[DFT (LDA)] rock-salt PbSe (space group No. 225), ε_[001] = +3%, uniaxial: volume = 28 Å³/atom; vs observed: unstrained PbSe (Fm-3m): volume 28.67 Å³/atom (298 K, diffraction)
[WC] 3C-SiC (space group F-43m): computed band gap = 1.3 eV; vs observed: band gap 2.3 eV (3C, indirect)
[DFT-PBEsol] tetragonal LaAgSb2 (space group No. 129), at 2 GPa: lattice constant a = 4.349 Å, lattice constant c = 10.50 Å, density = 8.200 g/cm³, mean distance to the nearest neighbour = 2.985 Å, shortest distance from Ag to its first shell of neighbours = 2.829 Å, longest distance from Ag to its first shell of neighbours = 3.075 Å; vs observed: LaAgSb2 (tetragonal high-temperature phase, P4/nmm) at ambient pressure: a = 4.39, c = 10.84 Å
[DFT-PBEsol] tetragonal TiMoC (space group No. 119) (remark: without LO-TO splitting): highest zone-center phonon frequency = 771 cm-1
[PET-MAD-S 1.6 (machine-learned potential)] trigonal WTaCSi (space group No. 156): volume = 13 Å³/atom
[PET-MAD-S 1.6 (machine-learned potential)] hexagonal TaW2N3 (space group No. 187): formation energy = -0.5 eV/atom
[PBE+D3(BJ)] tetragonal MgHgS2 (space group No. 115): mean electron effective mass = 0.15 m_e
[PET-OMAD-S (machine-learned potential)] rhombohedral CsLaS2 (space group No. 166): elastic Debye temperature = 208.8 K
[GLLB-SC] tetragonal SnGeO4 (space group No. 119), biaxial ε_∥ = -4.5%, (100) plane: computed smallest direct gap = 4.602 eV
[MACE-MPA-0 (machine-learned potential)] cubic MoRu2Al (space group No. 225): lowest optical phonon at the zone centre (negative if imaginary) = 107.0 cm⁻¹
[DFT-PBEsol] antifluorite Na2O: lattice constant a = 5.529 Å, density = 2.436 g/cm³, mean distance to the nearest neighbour = 2.394 Å, shortest distance from Na to its first shell of neighbours = 2.394 Å, longest distance from Na to its first shell of neighbours = 2.394 Å; vs observed: a = 5.55 Å (fluorite, X-ray diffraction), density 2.36 g/cm³
[DFT-PBEsol] CsAu3Te2 (space group P-3m1): computed band gap = 1.6 eV
[DFT-r2SCAN] CsCl-type ScAg (remark: without LO-TO splitting): highest zone-center phonon frequency = 165 cm-1
[MACE-MPA-0 (machine-learned potential)] InP, biaxial ε_∥ = +1%, (110) plane: volume = 27 Å³/atom; vs observed: unstrained InP (F-43m): volume 25.41 Å³/atom (diffraction)
[DFT-r2SCAN] cubic Laves phase TaBe2: lowest optical phonon at the zone centre (negative if imaginary) = 179.0 cm⁻¹, electron-phonon coupling constant λ = 0.302, electrons' mean free path at 300 K = 6.050 nm
[DFT-PBE] C15 ZrV2 (space group Fd-3m), on the lattice of ZrMo2: density of states within about 0.2 eV of the Fermi level = 2.477 states/eV per atom
[DFT-r2SCAN] cubic ZrMo2 (space group No. 227), at the lattice parameters of ZrZn2: electron-phonon coupling constant λ = 0.294, electrons' mean free path at 300 K = 10.82 nm
[LDA (VWN)] trigonal MgSc2C2 (space group No. 164): density of states within about 0.2 eV of the Fermi level = 0.061 states/eV per atom
[DFT (LDA)] rock-salt BaS, at 1 GPa: birefringence (extraordinary less ordinary index) = 0.000
[GFN1-xTB (tight binding)] rock-salt PbTe (space group Fm-3m), +1.5% biaxial strain in the (001) plane, other dimensions held: energy relative to the unstrained cell = 12.48 meV/atom, mean in-plane stress, positive in tension = 4.227 GPa
[PBE+D3(BJ)] LaMg2Ge2 (space group P-3m1): computed band gap = 0.0 eV
[DFT-PBEsol] zinc-blende CdS (space group No. 216): elastic constant C44 = 26.08 GPa, Poisson's ratio (Hill average) = 0.370, longitudinal speed of sound in a polycrystal = 4.190 km/s, transverse speed of sound in a polycrystal = 1.903 km/s, elastic Debye temperature = 218.9 K; vs observed: CdS (P63mc): Poisson's ratio 0.38, Debye temperature 219 K; CdS (wurtzite, P63mc): longitudinal speed of sound 4.24 km/s, transverse speed of sound 1.84 km/s
[DFT-r2SCAN] rhombohedral HfSiC2 (space group No. 160), biaxial ε_∥ = -2.4%, (0001) plane: volume = 13 Å³/atom
[LDA+SOC] shandite-type Ni3Sn2S2 (space group R-3m), +2.4% uniaxial strain along [0001]: computed band gap = 0.0 eV; vs observed: unstrained Ni3Sn2S2 (R-3m): band gap 0 eV (metallic, no gap)